formula, symmetry, case, theory, remark, result, observed
Cd2SSe, P3m1, "(11-20) surface, 4.3 Å film", PBE, -, mean distance to the closest neighbouring atom 2.517 angstrom; geometric slab thickness excluding atomic radii 2.730 angstrom; smallest interatomic separation 2.483 angstrom, -
In₂Al₂N₃P, Pmm2, "substitutional Ge on the N site (Ge_N) (site 1 of 3), x_Ge = 8.33%", r²SCAN, -, density of states N(E) averaged over approximately EF ± 0.4 eV 0.108 states/eV per atom, -
Co (cobalt), Fm3̄m, "(111) surface, thickness t = 10.2 Å", PBE, -, density of states N(E) averaged over approximately EF ± 0.2 eV 1.123 states/eV per atom; electron spin polarization in an energy window around EF -72.71 %; largest on-site spin moment 1.795 Bohr magnetons, -
ordered Si₀.₅Sn₀.₂₅Ge₀.₂₅, Pmm2, -, PBE, -, K0 63 GPa, -
ordered Zr₀.₅Ti₀.₅O₂, C2, "(100) surface, thickness t = 7.3 Å", PBEsol, -, ionization potential (IP) 7.62 eV, -
SnSi₄Ge₂C₃, Cm, -, r²SCAN, doubtful: it includes the strain energy of another functional's geometry, ΔEf 0.24 eV atom⁻¹, -
HAlO₂, Pa3̄, -, MACE-MPA-0 (machine-learned potential), -, ΔEf -2.29 eV atom⁻¹, "HAlO2 (boehmite): formation enthalpy = -996.1 kJ/mol (298 K, recommended value)"
Cd3SeTe2, Imm2, "(010) surface, 6.7 Å film", r²SCAN, -, mean distance to the closest neighbouring atom 2.701 angstrom; geometric slab thickness excluding atomic radii 4.911 angstrom; smallest interatomic separation 2.637 angstrom, -
ordered Hf₀.₇₅Ti₀.₂₅N, Pm3̄m, "neutral N vacancy (V_N) (next to 4 Hf and 2 Ti), supercell size: 32 atoms", PBE, -, density of states N(E) averaged over approximately EF ± 0.4 eV 0.394 states/eV per atom, -
TaWN₂, P3m1, "(112̄0) surface, thickness t = 4.5 Å", r²SCAN, doubtful: it includes the strain energy of another functional's geometry, surface formation energy 1.38 J/m^2, -
Ca4PBiO, I4mm, "neutral P interstitial, 35-atom cell", HSE06+D3(BJ)-ATM, -, calculated largest eigenvalue gap in the neighborhood of the Fermi level 1.451 eV; calculated energy of the lowest unoccupied state relative to the highest occupied state 0.076 eV; M_tot per cell 1 Bohr magnetons; largest on-site spin moment 0.133 Bohr magnetons, -
ZrTa₂C₃, P3̄m1, "(101̄0) surface, thickness t = 11.0 Å", r²SCAN, -, workfunction 4.46 eV, -
beta-Si3N4, P63/m, "(0001) surface, 5.9 Å film", WC, -, ionization potential (IP) 6.19 eV, -
Na₂HgO₂, I4/mmm, "(110) surface, thickness t = 7.4 Å", vdW-DF-cx, doubtful: it includes the strain energy of another functional's geometry, surface formation energy 0.49 J/m^2, -
TaNbCN, Pmm2, "substitutional P on the N site (P_N) (next to 2 Nb and 4 Ta), x_P = 25%", PBEsol, -, density of states N(E) averaged over approximately EF ± 0.4 eV 0.364 states/eV per atom, -
TiVGe₂Si₂, F222, -, LDA, -, density of states N(E) averaged over approximately EF ± 0.2 eV 0.347 states/eV per atom, -
PtNiGeSi, Pmc2₁, "(010) surface, thickness t = 6.0 Å", PBE, -, surface formation energy 1.61 J/m^2, -
MgO (magnesium oxide), -, "neutral Mg vacancy (V_Mg), 32-atom host supercell, Mg-rich regime", LDA, doubtful: it includes the strain energy of another functional's geometry, E_form 9.06 eV, -
RbAuS, Cmcm, "(100) surface, 6.6 Å film", PBEsol, -, mean distance to the closest neighbouring atom 2.624 angstrom; geometric slab thickness excluding atomic radii 3.498 angstrom; smallest interatomic separation 2.310 angstrom, -
CuSn₄, Ccce, -, PBE, without LO-TO splitting, top zone-centre optical mode 146 cm⁻¹, -
Al₅InN₆, C2/m, -, PBE, -, calculated min. direct gap 3.298 eV, -
alpha-tin selenide, -, "2D form, thickness of 2 layers", r²SCAN, -, ionization potential (IP) 4.61 eV, "SnSe (orthorhombic (GeS-type, Pnma)): ionisation energy = 4.92 eV ((100) face, XPS secondary cut-off)"
Ba₂TiSnO₆, P4/mmm, -, HSE03, -, calculated bandgap energy 3.76 eV, -
HfTe₂ (hafnium ditelluride), P3̄m1, "2D form, thickness of 2 layers", LDA, -, workfunction 5.04 eV, -
ZrN (zirconium nitride), P6₃/mmc, -, r²SCAN, doubtful: it includes the strain energy of another functional's geometry, ΔEf -1.94 eV atom⁻¹, "ZrN (Fm-3m): formation enthalpy = -87 kcal/mol, or -1.89 eV/atom (298 K)"
tetragonal germanium arsenide, -, "(100) surface, thickness t = 13.1 Å", WC, -, density of states N(E) averaged over approximately EF ± 0.2 eV 0.455 states/eV per atom, -
2H-tin disulfide, -, "2D form, thickness of 5 layers", HSEsol, -, ionization potential (IP) 7.21 eV, "SnS2 (P-3m1): ionisation energy = 6.44 eV (single crystal, 300 K, slight surface contamination, possible band bending, XPS)"
TiMoN2O2, C2/m, -, PBEsol, -, calculated bandgap energy 1.53 eV, -
Y₂SiGeO₇, Cm, -, MACE-MPA-0+D3(BJ) (machine-learned potential), -, θD^el 473.4 K, -
FeAs4, C2/c, "(001) surface, 14.8 Å film", PBEsol, doubtful, surface formation energy 0.71 J/m^2, -
TiVTe4, P2/m, "sheet, 2 layers", LDA (VWN), -, density of states N(E) averaged over approximately EF ± 0.2 eV 0.706 states/eV per atom; electron spin polarization in an energy window around EF 25.55 %; largest on-site spin moment 0.802 Bohr magnetons, -
ordered Sn₀.₁₂₅Si₀.₈₇₅, P4̄m2, "substitutional Ga on the Si site (Ga_Si) (site 3 of 4), x_Ga = 7.14%", r²SCAN, -, a 3.945 angstrom; c-axis lattice parameter 11.25 angstrom; mean dopant–neighbour distance over the 4 closest atoms 2.404 angstrom; atomic volume change ΔΩ/Ω0 0.823 %, -